Calculated properties

delafossite AgN2Ta by DFT-r2SCAN -> calculated band gap 1.16 eV
Cd2Cl3Hg2I5 (#25) by HSE06@PBE -> calculated band gap 2.11 eV
Se4SnTa (#164) by SCAN -> calculated band gap 0.00 eV
Hf3N2O3 (#63), at 8 GPa by PBE0@PBE -> calculated band gap 5.42 eV
MnPdPtRu (#47), on the lattice of MnFePtPd by DFT (LDA) -> calculated band gap 0.00 eV
TiSiC2 (P3m1), at 3 GPa by DFT-PBEsol -> calculated band gap 1.08 eV
O5TaV (#11) by DFT-HSE06 -> calculated band gap 3.26 eV
AsSbSe2Te (#160) by HSE03 (remark: doubtful) -> calculated band gap 0.46 eV
inverse perovskite Ba3PbO (Pm-3m) by revTPSS -> calculated band gap 0.00 eV
MgSTe5Zn5 (#156), on the lattice of CdZn5STe5 by HSEsol -> calculated band gap 1.43 eV
Co2IrTa (#123), +1.12% shear strain between [110] and [001] by DFT-PBE -> calculated band gap 0.00 eV
PbZrO3 (Amm2) by HSE06@PBE -> calculated band gap 3.66 eV
Ag2Co9Cu (#6), +1.5% shear strain between [100] and [010] by DFT-PBEsol -> calculated band gap 0.00 eV
AlN6Sc4Y (#6) by DFT-HSE06 -> calculated band gap 1.16 eV
Al2TaTi (#10) by DFT-PBE -> calculated band gap 0.00 eV
CrGeTe3, nanosheet by DFT-PBEsol -> calculated band gap 0.34 eV
GeN8Si4Zr (#160) by DFT-PBE -> calculated band gap 1.35 eV
Al3CoNi2 (#123) by PBE+rVV10L -> calculated band gap 0.00 eV
AsGe2SbTe5 (#156), -2.4% uniaxial strain along [1-100] by HSE06@PBE (remark: doubtful: the step to a band edge, which was taken from another method's bands, may not hold here) -> calculated band gap 0.27 eV
CsRbZrCl6 (F-43m), +1.6% uniaxial strain along [110], other dimensions held by DFT-PBE -> calculated band gap 3.67 eV
CdMgO4Pb2 (#6), +5.4% shear strain between [001] and [010] by HSE06@PBE -> calculated band gap 2.95 eV
O4TiZr (#65), -1.6% biaxial strain in the (100) plane by DFT (LDA) -> calculated band gap 2.09 eV [experimental value: unstrained O4TiZr (alloy, Pbcn): band gap = 3.65 eV (diffuse reflectance at room temperature)]
K4ZnP2 (C2221), +1.5% biaxial strain in the (001) plane by HSE06@PBE -> calculated band gap 1.75 eV
CGe, nanosheet, +1.6% uniaxial strain along a shortest lattice vector, other dimensions held by HSEsol -> calculated band gap 2.78 eV
BaK3 (#225) by PBE+D4 -> calculated band gap 0.00 eV
LaAg2 (Imma), +3% biaxial strain in the (010) plane by LDA (VWN) -> calculated band gap 0.00 eV
Al6P5As (P-4m2), on the lattice of Ga6P5As by mBJ -> calculated band gap 2.16 eV
MnNi2Pt (#166) by DFT-PBE (remark: not the ground state) -> calculated band gap 0.00 eV
CrHfN3Ti (#107) by SCAN -> calculated band gap 0.00 eV
WMo3Se8 (P-6m2), -0.5% uniaxial strain along [1-100] by PBE+D3(BJ) -> calculated band gap 0.75 eV
B2GaPSb2 (#38) by HSE03 -> calculated band gap 0.00 eV
cubic GeTe (Fm-3m) by GW (G₀W₀@PBE) -> calculated band gap 0.34 eV [experimental value: GeTe (amorphous): optical gap = 0.7 eV (298 K, Tauc gap)]